DFT results

Al4InN2As3 [R3m, no. 160] by r²SCAN → volumetric mass density 4.283 g/cc, average distance from each atom to its closest neighbor 2.206 Å, a-axis lattice constant 3.693 Å, mean first-shell distance ⟨R⟩ for the Al site 2.293 Å
ordered TiS0.75Se0.75Te0.5 [P3m1, no. 156] by rVV10 → volumetric mass density 4.660 g/cc, average distance from each atom to its closest neighbor 2.546 Å, a-axis lattice constant 3.576 Å, c lattice constant 25.09 Å, ⟨d⟩ from the Ti site to its 6 NNs 2.589 Å
In3Ag6Nb2Ta [Cmmm, no. 65] by r²SCAN → volumetric mass density 10.15 g/cc, average distance from each atom to its closest neighbor 2.920 Å, a-axis lattice constant 4.158 Å, length of lattice vector b 12.33 Å, c lattice constant 8.672 Å, ⟨d⟩ from the Ag site to its 12 NNs 2.971 Å
NbRu [P4/nmm] by r²SCAN → volumetric mass density 10.07 g/cc, average distance from each atom to its closest neighbor 2.616 Å, a-axis lattice constant 3.162 Å, c lattice constant 6.396 Å, ⟨d⟩ from the Nb site to its 8 NNs 2.750 Å
Pd5SbGe [P4/mmm] by r²SCAN → volumetric mass density 10.62 g/cc, average distance from each atom to its closest neighbor 2.598 Å, a-axis lattice constant 4.021 Å, c lattice constant 7.029 Å, ⟨d⟩ from the Sb site to its 12 NNs 2.852 Å
HfTa2C3 [Immm, no. 71] by r²SCAN → volumetric mass density 13.88 g/cc, average distance from each atom to its closest neighbor 2.247 Å, a-axis lattice constant 3.194 Å, length of lattice vector b 4.510 Å, c lattice constant 9.577 Å, ⟨d⟩ from the Hf site to its 6 NNs 2.273 Å
AgTi [P4/mmm, no. 123] by r²SCAN → volumetric mass density 7.702 g/cc, average distance from each atom to its closest neighbor 2.821 Å, a-axis lattice constant 2.821 Å, c lattice constant 4.220 Å, ⟨d⟩ from the Ag site to its 12 NNs 2.876 Å [observed: a = 2.902, c = 4.077 Å (diffraction)]
Mg4AsPN6 [Cm, no. 8] by r²SCAN → volumetric mass density 3.502 g/cc, average distance from each atom to its closest neighbor 1.815 Å, a-axis lattice constant 5.692 Å, length of lattice vector b 9.818 Å, c lattice constant 4.872 Å, cell angle beta (conventional cell) 90.19 °
SrGa2Bi [P4/mmm] by r²SCAN → volumetric mass density 6.856 g/cc, average distance from each atom to its closest neighbor 3.342 Å, a-axis lattice constant 4.728 Å, c lattice constant 4.724 Å, ⟨d⟩ from the Ga site to its 12 NNs 3.342 Å
Zn4Ag3 [I4/mmm] by r²SCAN → volumetric mass density 9.017 g/cc, average distance from each atom to its closest neighbor 2.708 Å, a-axis lattice constant 2.861 Å, c lattice constant 26.33 Å, ⟨d⟩ from the Zn site to its 12 NNs 2.765 Å
GaBAsSb [Pmm2, no. 25] by r²SCAN → volumetric mass density 5.611 g/cc, average distance from each atom to its closest neighbor 2.292 Å, a-axis lattice constant 3.810 Å, length of lattice vector b 3.849 Å, c lattice constant 5.595 Å, ⟨d⟩ from the B site to its 4 NNs 2.265 Å
ordered PbSn0.5Si0.5As2 [I-4, no. 82] by r²SCAN → volumetric mass density 6.449 g/cc, average distance from each atom to its closest neighbor 2.548 Å, a-axis lattice constant 7.031 Å, c lattice constant 8.967 Å, ⟨d⟩ from the Pb site to its 4 NNs 3.013 Å